First-principles data

Compound	Symmetry	Case	Method	Remark	Result	observed
aluminum ruthenium oxide (AlRuO₃)	Pm-3m	-	PBEsol	not the ground state; doubtful: the run may have ended in a false, metastable or unconverged electronic or spin state	density of states N(E) averaged over approximately EF ± 0.2 eV 0.911 states/eV per atom; maximum atom-resolved spin moment 0.000 μB	-
Hf₂Zr₂C₃N	R-3m	-	vdW-DF-C09	-	density of states N(E) averaged over approximately EF ± 0.2 eV 0.148 states/eV per atom	-
vanadium aluminum telluride (V₄AlTe₈)	F-43m	on the lattice of Nb4AlTe8	optB88-vdW	-	magnetic moment 0.53 μB per atom	-
Mg₃Ir intermetallic	P6₃/mmc	-	PBE	doubtful	density of states N(E) averaged over approximately EF ± 0.2 eV 0.329 states/eV per atom	-
CsAsO₂	P6₃/mmc	-	MACE-MPA-0 (machine-learned potential)	-	lowest q = 0 optical phonon frequency ν_opt (minus sign if imaginary) -240.7 cm⁻¹	-
GeSiP2	P3m1	at 1 GPa	HSE06	-	calculated lowest direct bandgap 1.623 eV	-
In2SeS	-	sheet	r2SCAN	-	calculated lowest direct bandgap 2.166 eV	-
2H-WS2	P63/mmc	-0.75% uniaxial strain along [11-20]	r2SCAN+D3(BJ)	-	volume 17.9 Å³ per atom	unstrained WS2 (P63/mmc): volume 17.68 Å³/atom (diffraction)
silver cerium arsenide (Ag₂CeAs₂)	P-3m1	-	PW91	doubtful	effective mass of electrons 6.48 mₑ	-
niobium titanium oxide (NbTi₃O₈)	Pmm2	-	MACE-MPA-0 (machine-learned potential)	-	Hill shear modulus 25.35 GPa; Young's modulus E in the Hill approximation 70.03 GPa; VRH Poisson's ratio 0.381; longitudinal wave velocity of the polycrystalline aggregate 6.883 km s⁻¹; speed of sound (shear waves, polycrystal) 3.015 km s⁻¹; elastic-constant Debye temperature TD 386.1 K	-
4H-ZnS	-	+0.75% biaxial strain in the (0001) plane	r2SCANh	-	calculated lowest direct bandgap 3.481 eV	unstrained ZnS (4H, P63mc): band gap 3.85 eV
Al2AsSb	P-4m2	-	GW (G0W0 from PBE)	-	calculated lowest direct bandgap 1.393 eV	-
barium strontium niobium oxide (BaSr₂Nb₃O₉)	P4/mmm	+2.4% biaxial strain in the (110) plane, other dimensions held	SCAN	-	density of states N(E) averaged over approximately EF ± 0.4 eV 0.261 states/eV per atom	-
In4AsP3	Cc	-	PBE	-	volume 27.1 Å³ per atom	-
Pd	Fm-3m	-	PBEsol	-	density of states N(E) averaged over approximately EF ± 0.2 eV 2.131 states/eV per atom; Fermi velocity averaged over the Fermi surface 2.935 10⁵ m/s; Hill shear modulus 58.22 GPa; Young's modulus E in the Hill approximation 159.6 GPa; single-crystal elastic constant C11 248.4 GPa; single-crystal elastic constant C12 183.5 GPa	shear modulus 48 GPa (fcc, 293 K), Young's modulus 113 GPa (291 K), C11 227.1 GPa (cubic, single crystal), C12 176 GPa (cubic, single crystal)
Hf₃Si₃N₈	P-6	-	GLLB-SC	-	calculated lowest direct bandgap 4.407 eV	-